DFT results

| Formula | Symmetry | System | Functional | Remark | Result | measured |
|---|---|---|---|---|---|---|
| IrAgCuAl$_{9}$ | P4mm, No. 99 | - | MACE-MPA-0 (machine-learned potential) | - | volume 15.2 Å³/atom | - |
| NaCrTeS$_{4}$ | P2/m, No. 10 | - | PBEsol | - | net magnetic moment 0.43 μB/atom | - |
| Ni$_{4}$AgCuSn$_{2}$ | Pm, No. 6 | - | AM05 | - | density of states within about 0.2 eV of the Fermi level 0.596 states/eV per atom | - |
| L10 CuNi | P4/mmm | +3% uniaxial strain along [100], other dimensions held | PBEsol | doubtful | density of states within about 0.2 eV of the Fermi level 1.193 states/eV per atom | - |
| ReO3-type tungstia | - | uniaxially strained by -3% along [001] | SevenNet-l3i5 (machine-learned potential) | - | volume 14.0 Å³/atom | unstrained WO3 (P21/c): volume = 13.24 Å³/atom (diffraction) |
| NaC8 | Fddd | - | PET-OMAD-S (machine-learned potential) | - | shear modulus (Hill average) 90.18 GPa; Young's modulus (Hill average) 218.0 GPa; Poisson's ratio (Hill average) 0.209; longitudinal speed of sound in a polycrystal 10.91 km/s; transverse speed of sound in a polycrystal 6.618 km/s; elastic Debye temperature 989.0 K | - |
| CuAu-ordered InGaP2 | P-4m2 | - | LDA | - | volume 22.4 Å³/atom | - |
| BaPbNb$_{2}$O$_{6}$ | P4mm, No. 99 | +1% (001) biaxial strain | PBEsol | - | volume 13.6 Å³/atom | - |
| cesium thallium trichloride | Fm$\bar{3}$m, No. 225 | uniaxially strained by -1% along [110] | r²SCAN | - | volume 34.7 Å³/atom | - |
| magnesium tin nitride | R3m, No. 160 | under 7.5 GPa | PBE | - | lattice constant a 3.375 Å; lattice constant c 16.61 Å; density 5.200 g/cm³; mean distance to the nearest neighbour 2.029 Å; shortest distance from Sn to its first shell of neighbours 1.989 Å; longest distance from Sn to its first shell of neighbours 2.124 Å | - |
| Ru$_{2}$Cu$_{3}$Al$_{5}$ | P4/mmm, No. 123 | - | PBEsol | - | calculated band gap 0.00 eV | - |
| titanium orthosilicate | Cmmm, No. 65 | - | r²SCAN | - | hole mass (harmonic mean over directions) 1.730 m_e | - |